Calculated properties

Sr6La2NiC [P-3m1], no spin / DFT (r2SCAN) / formation energy 0.0 eV per atom
AcMgZn$_{2}$ [No. 225] / DFT (r2SCAN) / magnetic moment 0.0 μB per atom
CoB$_{2}$O$_{3}$F$_{2}$ [No. 8] / r²SCAN+U+rVV10 / volume 10 Å³ per atom
LiSr$_{2}$NiO$_{6}$ [No. 225] / DFT (r2SCAN) / magnetic moment 0.3 μB per atom
FeBeSi [No. 153] / hybrid DFT (HSE06) / calculated band gap 1.1 eV
KBPO4F [Cc] / DFT (r2SCAN) / volume 13 Å³ per atom
Ba$_{2}$P$_{7}$Te [No. 12] / r²SCAN+rVV10 / formation energy -0.7 eV per atom
GeCl2 [P62] / rev-vdW-DF2 / density 2.64 g/cm³
NaCdP [P63/mmc] / DFT (r2SCAN) / shear modulus 21 GPa / Young's modulus 52 GPa
filled skutterudite LaOs$_{4}$P$_{12}$ / DFT (PBE) / volume 16 Å³ per atom
VB$_{2}$ [No. 141] / DFT (PBE) / density 5.13 g/cm³ / energy above competing phases 13 meV/atom / cohesive energy 6.69 eV/atom / states at Fermi level 0.49 per eV per atom; vs experiment: VB2 (P6/mmm): density = 5.05 g/cm³, cohesive energy = 438.2 kcal/mol (derived from the formation enthalpy)
MgAl$_{2}$H$_{8}$ [No. 164] / hybrid DFT (HSE06) / calculated band gap 5.6 eV
AgAlS$_{2}$ [No. 26] / hybrid DFT (HSE06) / calculated least direct gap 2.85 eV / density 3.86 g/cm³ / energy above competing phases 18 meV/atom; vs experiment: AgAlS2 (chalcopyrite, I-42d): band gap = 3.13 eV, density = 3.94 g/cm³
Na$_{2}$CrO$_{4}$ [No. 227], compare: structure / DFT-LDA / volume in LDA 11.66 Å³ per atom / formation energy in LDA -2.137 eV per atom; vs experiment: Na2CrO4 (Cmcm): volume = 13.84 Å³/atom (diffraction), formation enthalpy = -1342.2 kJ/mol (298 K)
Ta$_{3}$Nb$_{2}$B$_{6}$ [No. 38] / DFT (PBE) / formation energy -0.8 eV per atom
LaAcAl2O6 [I4/mmm] / DFT (r2SCAN) / magnetic moment 0.0 μB per atom
WNi3P2 [P21/m] / DFT (r2SCAN) / magnetic moment 0.0 μB per atom
LiMnF$_{4}$ [No. 2] / r²SCAN+U / volume 16 Å³ per atom
RbRuBr$_{6}$ [No. 166] / r²SCAN with spin-orbit coupling in second variation / orbital moment of the most magnetic atom in r2SCAN 0.083 μB
CsLiZn$_{2}$Se$_{3}$ [No. 17] / DFT (r2SCAN) / volume 25 Å³ per atom
ErSbTe$_{3}$ [No. 160] / r²SCAN+rVV10 (remark: 4f levels left out) / calculated band gap 0.9 eV
CoPO$_{4}$ [No. 152] / DFT (r2SCAN) / formation energy -1.8 eV per atom
Mg2B2O5 [P-1] / hybrid DFT (HSE06) / calculated least direct gap 7.27 eV
ScSn$_{2}$NbO$_{6}$ [No. 7] / r²SCAN+rVV10 / formation energy -2.5 eV per atom